Computed values

MgBe2Se3 (Cc) was studied in r²SCAN, where its bulk modulus B equals 67 GPa.
Within derived from G0W0 from HSE06, K2Se5Sn2 (C2/c) is found to have a G0W0 correction to the HSE06 band gap of 0.49 eV.
Within r²SCAN, Ti2Rh6B (Fm-3m) is found to have a bulk modulus B of 251 GPa.
Within r²SCAN, GaNiTb (Pnma) is found to have a V/N of 17.8 Å3/atom.
Within r²SCAN, AgI3V (R-3) is found to have a modulus of rigidity (G) of 8 GPa and a Young modulus of 20 GPa.
Al2Co (Fd-3m) was studied in r²SCAN, where its formation energy equals -0.39 eV per atom.
CoO6Y3 (Cmc2_1) was studied in HSE, where its theoretical band gap E_g equals 3.34 eV.
a (120)-oriented CMoNb surface (Fdd2) was studied in r²SCAN, where its surface energy equals 2.79 J/m^2.
LiS2Sn (R-3m) was studied in r2SCAN+rVV10, where its ρ equals 4.12 g/cc, its decomposition energy (negative if stable) equals 86 meV/atom, its cohesive energy per atom equals 3.66 eV per atom and its DOS at the Fermi level equals 0.34 per eV per atom.
Within r²SCAN, a (001)-oriented HfN2W surface (P4/mmm) (remark: perhaps lowered by a distortion) is found to have a surface energy of 1.30 J/m^2.
AlN (F-43m) was studied in r²SCAN, where its ρ equals 3.27 g/cc, its decomposition energy (negative if stable) equals 24 meV/atom and its cohesive energy per atom equals 5.81 eV per atom. When AlN (P63mc) is measured, the density is 3.3 g/cm³ (ceramic, 99% purity) and the cohesive energy is 267 kcal/mol (four-coordinate structure).
BFeSi (C2/m) (double counting: fixed, kelvin: 600) was studied in r2SCAN+DMFT at 600 K with a fixed double counting, paramagnetic, where its band gap of the paramagnetic state from DMFT equals 0.0 eV.
As2CaCd2 (P-3m1) was studied in AFQMC on the volume (with the RPA's size correction and r2SCAN+rVV10's curve), where its bulk modulus from auxiliary-field quantum Monte Carlo equals 60.2 GPa and its V_0 (AFQMC) equals 24.06 Å3/atom. Measurements on it find a volume of 23.99 Å³/atom (diffraction).
Within r²SCAN, a (023)-oriented MgO5Zr2 surface (Cmcm) is found to have a surface energy of 1.07 J/m^2.
The (0001) surface of UPt3 (P63/mmc) was studied in r²SCAN, where its E_vac − E_F equals 4.28 eV.
tetragonal BaO2 was studied in r²SCAN, where its formation energy equals -2.09 eV per atom. Experimentally, BaO2 (I4/mmm) has a formation enthalpy of -635.93 kJ/mol (298 K).
LiMgO4Sb (P4_122) (no spin) was studied in r2SCAN+rVV10, where its formation energy equals -2.23 eV per atom.
Within r²SCAN, B12H12Li2 (Fm-3) is found to have a net magnetic moment μ of 0.00 μ_B/atom.
Bi2O5Zn (Pbca) was studied in r²SCAN, where its V/N equals 13.9 Å3/atom.
Al4CaFe (Pmma) was studied in r²SCAN, where its modulus of rigidity (G) equals 57 GPa and its Young modulus equals 136 GPa.
As4SiTe7 (P-3m1) was studied in vdW-DF-cx, where its theoretical band gap E_g equals 0.00 eV.
Within r²SCAN, a (01-13)-oriented CF2N2Sr2 surface (P-3m1) is found to have a surface energy of 0.55 J/m^2.
a (310)-oriented CPbY3 surface (Pm-3m) was studied in r²SCAN, where its surface energy equals 1.28 J/m^2.
Cu8Ga (I4/mmm) was studied in the RPA on formation and cohesion (on r2SCAN's orbitals), where its cohesive energy in the random-phase approximation equals 3.26 eV per atom and its RPA energy of formation ΔE_f equals -0.062 eV per atom.
B2ReTi2 (P4/mbm) was studied in GGA-PBEsol, where its bulk modulus B equals 268 GPa.
CuPdTi4 (Cmmm) was studied in r²SCAN, where its ρ equals 6.39 g/cc, its decomposition energy (negative if stable) equals 10 meV/atom, its cohesive energy per atom equals 4.73 eV per atom and its DOS at the Fermi level equals 0.60 per eV per atom.
Mn2NbS6 (C2/m) was studied in r²SCAN, where its modulus of rigidity (G) equals 17 GPa and its Young modulus equals 42 GPa.
Within r2SCAN+rVV10, half-Heusler RhScTe is found to have a formation energy of -1.20 eV per atom.
Within r2SCAN+rVV10, LaAs5O9 (Cm) is found to have a net magnetic moment μ of 0.00 μ_B/atom.
double perovskite Ba2MnMoO6 (Fm-3m) was studied in r²SCAN, where its formation energy equals -2.68 eV per atom.
Within r²SCAN, a (112)-oriented CuAu-ordered AsGa2Sb surface (P-4m2) is found to have a surface energy of 0.58 J/m^2.
Within an optimally tuned hybrid with spin-orbit coupling, tetragonal AgInSe2 is found to have a theoretical band gap E_g of 1.14 eV. When it is measured, the band gap is 1.23 eV (chalcopyrite, 200 K, optical absorption).